B3LYP gives La4FeSb2Se10 in Pbcm a m_spin(Fe) of 3.38 μB.
BEEF-vdW gives SrFe2As2 in I4/mmm a m_spin(Fe) of 2.33 μB. In experiments on SrFe2As2 (I4/mmm), the ordered moment is 1.01 μB (for Fe, in the slightly orthorhombic phase below 205 K, at 1.5 K, by neutron diffraction, on a powder).
RPBE predicts that La4FeSb2S10 in Pbcm has a m_spin(Fe) of 3.09 μB.
PBE predicts that FeGe(OH)6 in No. 1 has a m_spin(Fe) of 3.42 μB.
PBE+D3 gives BaFeF4 in No. 36 a m_spin(Fe) of 3.28 μB. Measurements on it find an ordered moment of 4.1 μB (for Fe, 4.2 K).
PBE+D3 predicts that spinel iron(II) orthogermanate (remark: D3 may have made this false) has a m_spin(Fe) of 3.37 μB. When it is measured, the ordered moment is 4.05 μB (for Fe, 1.8 K, neutron powder diffraction).
HSE06+D3 gives M-type hexaferrite BaM (remark: D3 may have made this false) a m_spin(Fe) of 3.99 μB and a m_spin(O) of 0.39 μB. Measurements on BaFe12O19 (P63/mmc) find an ordered moment of 4.27 μB (single crystal, for Fe, 4 K, single-crystal neutron diffraction).
B3LYP predicts that inverse Heusler Fe2CoGa has a m_spin(Fe) of 2.99 μB and a m_spin(Co) of 1.75 μB.
PBE+U predicts that orthorhombic YFO has a m_spin(Fe) of 3.83 μB.
BLYP gives pyrite iron disulphide a m_spin(Fe) of 0.00 μB.
rVV10 gives beta-sodium ferrite a m_spin(Fe) of 3.20 μB. In the lab, NaFeO2 (Pna21) shows an ordered moment of 4.2 μB (β, for Fe, 290 K).
rev-vdW-DF2 gives chromite (FeCr2O4) a m_spin(Fe) of 3.07 μB and a m_spin(Cr) of 2.32 μB.
PBE+U gives wolframite-type ferrous tungstate a m_spin(Fe) of 3.43 μB. In the lab, it shows an ordered moment of 4.75 μB (for Fe, at 30 K, by neutron diffraction, on a powder).
BLYP predicts that Ba2BiFeS5 in No. 62 has a m_spin(Fe) of 3.30 μB. Experimentally, it has an ordered moment of 3.78 μB (for Fe, at a low temperature, by neutron diffraction, on a powder).
PBEsol predicts that orthorhombic lanthanum iron oxide in No. 62 has a m_spin(Fe) of 2.38 μB. In the lab, it shows an ordered moment of 4.6 μB (orthorhombic perovskite, for Fe).
OFR2 gives β-ferrous selenide in No. 129 a m_spin(Fe) of 2.56 μB.